Simulation summary

compound; symmetry; system; theory; remark; result; experiment
rock-salt ZnTe; Fm-3m; -; AM05; -; formation energy -0.1 eV/atom; ZnTe (F-43m): formation enthalpy -30 kcal/mol (298 K)
CuGaO2; R3m; +2.25% strain applied along the [11-20] axis; MACE-MPA-0 (machine-learned potential); -; "energy relative to the unstrained cell 1.878 meV/atom; uniaxial stress, positive in tension 2.182 GPa"; -
TaSi3Ge4; P-4m2; -; MACE-MPA-0 (machine-learned potential); -; bulk modulus 67 GPa; -
ordered Mg0.5Cd0.5S0.5Se0.5; Pmm2; -; GGA-PBE; -; "density 3.900 g/cm³; mean distance to the nearest neighbour 2.535 Å; lattice constant a 4.212 Å; lattice constant b 4.230 Å; lattice constant c 5.920 Å; mean distance from the Cd site to its 4 nearest neighbours 2.623 Å"; -
Na6CdI8; Fm-3m; -; PET-OMAD-S (machine-learned potential); -; lowest optical phonon at the zone centre (negative if imaginary) 35.98 cm⁻¹; -
Ca2F3Cl; R3m; at a pressure of 4 GPa; GGA-PBE; -; "lattice constant a 3.826 Å; lattice constant c 23.03 Å; density 2.946 g/cm³; mean distance to the nearest neighbour 2.346 Å; shortest distance from Ca to its first shell of neighbours 2.235 Å; longest distance from Ca to its first shell of neighbours 2.506 Å"; -
SrFeO2; P4/mmm; -; CHGNet 0.3.0 (machine-learned potential); -; "shear modulus (Hill average) 39.54 GPa; Young's modulus (Hill average) 101.5 GPa; elastic constant C11 176.1 GPa; elastic constant C12 90.58 GPa; elastic constant C13 33.81 GPa; elastic constant C33 95.76 GPa"; -
hcp Tc; P63/mmc; +1.2% strain applied along the [1-100] axis; GGA-PBE; -; "density of states within about 0.2 eV of the Fermi level 1.049 states/eV per atom; mean Fermi velocity 4.781 10⁵ m/s; energy relative to the unstrained cell 2.390 meV/atom; uniaxial stress, positive in tension 4.038 GPa"; -
InGa2AlO6; R3; -; MACE-MPA-0 (machine-learned potential); -; bulk modulus 184 GPa; -
MoSeTe; P-6m2; shear strain of +3% between the [11-20] and [0001] directions; rVV10; without LO-TO splitting; highest zone-center phonon frequency 316 cm-1; -
InAlC; F-43m; -; PBE+D3; -; density of states at the Fermi level 0.292 states/eV per atom; -
GeSi5N8; Pm; -1.5% biaxial strain in the (001) plane; GGA-PBEsol; -; volume 11 Å³/atom; -
ZnSiN2; P3m1; -; GGA-PBEsol; -; "hole mass (harmonic mean over directions) 0.615 m_e; shear modulus (Hill average) 94.31 GPa; Young's modulus (Hill average) 241.6 GPa; elastic constant C11 319.4 GPa; elastic constant C12 125.3 GPa"; -
NbWHf2O8; Cm; -; r²SCAN; -; "density 8.114 g/cm³; mean distance to the nearest neighbour 1.992 Å; lattice constant a 10.50 Å; lattice constant b 4.088 Å; lattice constant c 7.810 Å; β of the conventional cell 111.6 °"; -
BaMn2P2; P-3m1; -; GGA-PBEsol; -; volume 18 Å³/atom; BaMn2P2 (I4/mmm): volume 21.29 Å³/atom (diffraction)
monteponite (CdO); -; -; GGA-PBE; -; "shear modulus (Hill average) 44.60 GPa; Young's modulus (Hill average) 119.7 GPa; Poisson's ratio (Hill average) 0.342; longitudinal speed of sound in a polycrystal 4.877 km/s; transverse speed of sound in a polycrystal 2.392 km/s; elastic Debye temperature 334.4 K"; Debye temperature 255 K (NaCl type, 298 K, diffraction, X-ray Debye-Waller factors)
B3N2P; Imm2; -; GGA-PBE; -; volume 8 Å³/atom; -
CdPb3SeTe3; P4/mmm; -; PET-OMat-S (machine-learned potential); -; volume 33 Å³/atom; -
InGaO3; R-3; -; GGA-PBEsol; doubtful; hole mass (harmonic mean over directions) 1.780 m_e; -
ordered Si0.875Ge0.125; P-43m; -; GFN1-xTB (tight binding); -; volume 22 Å³/atom; -
ordered YNi4Ga0.5Al0.5; Cmmm; +0.5% isotropic strain within the (010) plane; DFT-LDA; -; density of states within about 0.4 eV of the Fermi level 0.658 states/eV per atom; -
vacancy-ordered double perovskite Cs2TeCl6; Fm-3m; -; PET-OMat-S (machine-learned potential); -; bulk modulus 6 GPa; -
α-GeTe; R3m; +0.75% biaxial strain in the (0001) plane; revPBE; -; "energy relative to the unstrained cell 1.014 meV/atom; mean in-plane stress, positive in tension 0.617 GPa"; -
ordered Hf0.5Ti0.5N; Pmmn; -; MACE-MPA-0 (machine-learned potential); -; "shear modulus (Hill average) 163.5 GPa; Young's modulus (Hill average) 409.1 GPa; Poisson's ratio (Hill average) 0.251; longitudinal speed of sound in a polycrystal 7.028 km/s; transverse speed of sound in a polycrystal 4.051 km/s; elastic Debye temperature 609.6 K"; -
Ca3SbPO8; R3m; -; GGA-PBEsol; -; "lattice constant a 5.582 Å; lattice constant c 18.71 Å; density 3.957 g/cm³; mean distance to the nearest neighbour 1.837 Å"; -
HfSnO4; Cmmm; ε = +2% along [010], all other strain components zero; MACE-MPA-0 (machine-learned potential); -; "energy relative to the unstrained cell 5.936 meV/atom; uniaxial stress, positive in tension 7.332 GPa"; -
Eu2RuRhGe2; Pmc21; -; PBE+U; -; formation energy -0.5 eV/atom; -
NaTlCl3; Fm-3m; -; MACE-MPA-0 (machine-learned potential); -; volume 35 Å³/atom; -
ordered ZnGa1.5Al0.5O4; R-3m; (0001) biaxial strain, ε∥ = +1.5%, ε⊥ = 0; PET-OMat-S+D3(BJ) (machine-learned potential); -; "energy relative to the unstrained cell 6.123 meV/atom; mean in-plane stress, positive in tension 6.093 GPa"; -
cubic CsPbF3; -; +0.75% isotropic strain within the (001) plane; HSE06@PBE; -; calculated band gap 3.7 eV; -
RuNiSi4; R-3m; at a pressure of 2 GPa; GGA-PBEsol; -; "lattice constant a 3.847 Å; lattice constant c 19.38 Å; density 5.456 g/cm³; mean distance to the nearest neighbour 2.345 Å"; -
SnP3; R-3m; -; PET-OMat-S (machine-learned potential); -; volume 21 Å³/atom; volume 20.65 Å³/atom (diffraction)